Q: What does MACE-MPA-0 (machine-learned potential) give for Co₂ZrLaGe₂ (P-3m1)?
A: The volume is 18.6 Å³ per atom.

Task: estimate the MACE-MPA-0 (machine-learned potential) result for Cu₄Pt₃Pd₃ (P2/m) (1/1 superlattice).
Answer: incompressibility 174 GPa

Task: estimate the DFT-LDA result for ZnMgC (P4/nmm) (1/1 superlattice).
Answer: calculated bandgap 0.91 eV

Task: estimate the DFT (PBEsol) result for Cr3Si-type AlNb₃.
Answer: electronic density of states near the Fermi level (within about 0.4 eV) 1.283 states/eV per atom

Q: What does r2SCAN meta-GGA give for zinc-blende ZnS (F-43m)?
A: The harmonic average of the effective mass of holes over crystal directions is 0.399 m₀.
In the lab, it shows a hole mass of 0.59 m_e (zincblende, 300 K).

Task: estimate the PET-OMat-S (machine-learned potential) result for CsRb3Pt2Bi4 (Amm2).
Answer: formation energy -0.32 eV per atom

Task: estimate the MS1 result for GaMn₂Zr₂GeC₂ (P-6m2) (1/1 superlattice).
Answer: electronic density of states near the Fermi level (within about 0.4 eV) 0.381 states/eV per atom, spin polarization near EF -9.39 % and maximum atom-resolved spin moment 1.672 μ_B

Q: What does HSE06 hybrid DFT give for Cu₃K₂RbP₂ (R-3m)?
A: The calculated bandgap is 2.07 eV.

Task: estimate the r2SCAN meta-GGA result for Ba2ZnHgO4 (P21/m) (2 + 2 superlattice).
Answer: formation energy -1.96 eV per atom

Task: estimate the r2SCAN meta-GGA result for SnGaCuAuLa (P4/nmm) (1/1 superlattice).
Answer: calculated bandgap 0.00 eV

Task: estimate the WC result for W₃Mo₃Nb₂Ta₄ (R-3m) (1/1 superlattice).
Answer: calculated bandgap 0.00 eV

Q: What does vdW-DF3-opt1 give for L12 SnNi₃?
A: The calculated bandgap is 0.00 eV.
Experiment gives SnNi3 (P63/mmc) a band gap of 0 eV (a metal, no gap).